Calculated properties

## Nb2O5 [P2/m]
r2SCAN+rVV10 results
atomic volume: 13.7 Å³ per atom
experimental value: Nb2O5 (C2/c): volume 11.91 Å³/atom (diffraction)

## W3MoCrN5 [P3m1], +1% uniaxial strain along [0001]
LAK results
remark: doubtful
maximum atom-resolved spin moment: 2.079 μB